DFT results

Ni-Ag-Cu-Al compound Ni₃AgCu₂Al₂ (Pmmm), in the Pt₃AgCu₂Al₂ lattice by AM05 → computed energy gap 0.00 eV
InGa2BP4 (P-42m) by DFT-HSE06 → computed energy gap 1.33 eV
C₂H₆Hg (P2₁/c) by DD-RSH-CAM → computed energy gap 6.91 eV
Cd₅BeS₃Se₃ (P3m1) by DFT-HSE06 → computed energy gap 1.77 eV
Fe7Co2Al3 (Cm) by DFT-HSE06 → computed energy gap 0.00 eV
cesium uranium copper selenide CsUCuSe₃ (Cmcm), (100)-plane biaxial strain: +1.5% by DFT-r2SCAN → computed energy gap 0.45 eV
SnPbMg₂Se₂Te₂ (P3m1), (0001)-plane biaxial strain: -1% by DFT-HSE06 → computed energy gap 1.44 eV
sodium iron antimonide NaFe₂Sb₂ (I4/mmm) by AM05 → computed energy gap 0.00 eV
lithium azide (LiN₃) (R-3m) by GW (G₀W₀@r2SCAN) → computed energy gap 7.22 eV
GeGa₄STe₆ (P-3m1) by DFT (LDA) → computed energy gap 0.00 eV
Cd₅BeS₃Te₃ (Cm), (001)-plane biaxial strain: -3.6% by r2SCANh → computed energy gap 1.62 eV
Mo-Rh-Ni compound Mo₂RhNi₅ (Amm2) by DFT-r2SCAN → computed energy gap 0.00 eV
Al₄S₄TeSe (Cm) by SCAN+rVV10 → computed energy gap 1.22 eV
MnCo2Ge (Fm-3m), -1.6% biaxial strain in the (001) plane by DFT-PBEsol → computed energy gap 0.00 eV; vs expt.: unstrained MnCo2Ge (L21 Heusler, Fm-3m): band gap 0 eV (metallic, no gap)
calcium iron ruthenium sulfide Ca₃FeRuS₈ (R3m) by DFT (LDA) → computed energy gap 0.00 eV
zirconium ruthenium carbide Zr₂Ru₆C (Fm-3m) by LAK → computed energy gap 0.00 eV
Pb₂H₃Cl (P-3m1), in the Pb₂H₃Br lattice by DFT-HSE06 → computed energy gap 0.61 eV
Ba-Mg-La-Fe compound BaMg₂LaFe (P4/mmm), +2% biaxial strain in (001), no Poisson relaxation by DFT-HSE06 → computed energy gap 0.00 eV
Fe-Pt-Co compound FePt₂Co (Pmmm) by PBEsol+DMFT → computed energy gap 0.00 eV
AsOF (P2₁) by HISS → computed energy gap 5.53 eV
Zr-Ir-Al compound ZrIr₆Al (P4/mmm), uniaxial strain ∥ [001]: -1% by BLYP → computed energy gap 0.00 eV
Pd-Pt-Al compound PdPt₂Al₄ (C2/m) by DFT-r2SCAN → computed energy gap 0.00 eV
tantalum molybdenum chromium nitride Ta₂MoCrN₄ (P-6m2) by DFT-r2SCAN → computed energy gap 0.00 eV
HfGe7N8O4 (Imm2) by PBEsol+U → computed energy gap 0.00 eV